We ran r²SCAN on Mn2RbP2H (C2/m) and found that its theoretical bandgap is 0.6 eV.
We ran r²SCAN on CoMnSb (R-3m) and found that its cell volume per atom is 16 Å3/atom.
When NaRbS (P4/nmm) is calculated with HSE06 under pressure (with r2SCAN+rVV10's cells and pressures), the dE_g/d ln V of the lowest direct gap (HSE06) is -4.56 eV.
When FrCoFeO4 (F-43m) is calculated with r2SCAN+U, the E_f is -1.4 eV atom⁻¹.
We ran r²SCAN on Ir3Hf (P63/mmc) and found that its modulus of elasticity in shear is 164 GPa and its tensile modulus is 415 GPa.
When NbMoBr6 (P-31m) is calculated with r2SCAN+U+rVV10, the total magnetic moment per atom is 0.0 Bohr magnetons per atom.
When Na2La2Fe2Cl3 (P-3m1) is calculated with r²SCAN, the maximum on-site magnetic moment is 2.23 Bohr magnetons, the saturation magnetic polarisation Js is 0.00 T, the Fermi-level spin polarization magnitude is 0.0 % and the energy of the lowest non-ferromagnetic order relative to the ferromagnetic state is -34 meV per magnetic atom.
When alpha-PbO2-type germanium(IV) oxide (Pbcn) is calculated with HSE, the E_f is -1.7 eV atom⁻¹. Experiment gives GeO2 (phase not stated) a formation enthalpy of -580 kJ/mol (298 K).
When CoCs3Br5 (I4/mcm) is calculated with r2SCAN+rVV10, the cell volume per atom is 38 Å3/atom. In the lab, CoCs3Br5 (I4/mcm) shows a volume of 37.39 Å³/atom (diffraction).
We ran r²SCAN on CeCoCu (Pnma) and found that its E_f is -0.1 eV atom⁻¹.
We ran r2SCANh on Fr2SiS3 (P42/m) and found that its total magnetic moment per atom is 0.0 Bohr magnetons per atom.
When SnHg6Gd (Fm-3m) is calculated with r²SCAN, the total magnetic moment per atom is 1.0 Bohr magnetons per atom.